{"compound": "InBAsSb", "space_group": "R3m, no. 160", "system": "at a pressure of 1 GPa", "method": "DFT (PBE)", "average volume per atom [Å^3/atom]": 21.6}
{"compound": "BaSr2Sn3O9", "space_group": "P4/mmm", "method": "DFT (PBEsol)", "average volume per atom [Å^3/atom]": 13.6}
{"compound": "Ga8As7P", "space_group": "P3m1", "method": "DFT (LDA)", "average volume per atom [Å^3/atom]": 21.7}
{"compound": "BaSrZrTiO6", "space_group": "Pmmm", "method": "rigid-ion Morse (force field)", "average volume per atom [Å^3/atom]": 13.5}
{"compound": "InGa4Al3Sb8", "space_group": "R3m", "system": "at 1 GPa", "method": "DFT (PBEsol)", "average volume per atom [Å^3/atom]": 29.0}
{"compound": "TaSiC2", "space_group": "Pm", "method": "PET-OMAD-S (machine-learned potential)", "average volume per atom [Å^3/atom]": 12.2}
{"compound": "Mo3ReS6Se2", "space_group": "P3m1", "system": "+3% biaxial strain in the (0001) plane", "method": "PBE+D3(BJ)", "average volume per atom [Å^3/atom]": 18.4}
{"compound": "MgSn5O6", "space_group": "Cm", "system": "+0.8% uniaxial strain along [010]", "method": "DFT (PBE)", "average volume per atom [Å^3/atom]": 18.9}
{"compound": "Rb₅AuSe₃", "space_group": "P6̄2m, no. 189", "method": "PET-MAD-S 1.6 (machine-learned potential)", "average volume per atom [Å^3/atom]": 41.4}
{"compound": "SiO2", "space_group": "C2/c", "system": "-0.75% uniaxial strain along [100]", "measured": "unstrained SiO2 (P3221): volume = 12.56 Å³/atom (diffraction)", "method": "DFT (r2SCAN)", "average volume per atom [Å^3/atom]": 14.5}
{"compound": "Zr₃Se₄Te₂", "space_group": "P3̄m1, no. 164", "method": "rev-vdW-DF2", "average volume per atom [Å^3/atom]": 26.7}
{"compound": "CdZrO₃", "space_group": "R3c, no. 161", "system": "[11̄00] axis strained uniaxially by -3%", "method": "MACE-MPA-0 (machine-learned potential)", "average volume per atom [Å^3/atom]": 13.4}
{"compound": "Ru₄GeSi₃", "space_group": "R3, no. 146", "system": "(112̄0) plane strained biaxially by +4.5%", "method": "DFT (r2SCAN)", "average volume per atom [Å^3/atom]": 14.2}
{"compound": "LuAlO₃", "space_group": "P6₃/mmc, no. 194", "method": "PET-OMAD-S (machine-learned potential)", "average volume per atom [Å^3/atom]": 11.3}
{"compound": "Ga₂PSb", "space_group": "P3m1, no. 156", "method": "DFT (r2SCAN)", "average volume per atom [Å^3/atom]": 24.4}
{"compound": "Mn₅Au₄Cu", "space_group": "Imma, no. 74", "method": "DFT (PBE)", "average volume per atom [Å^3/atom]": 15.9}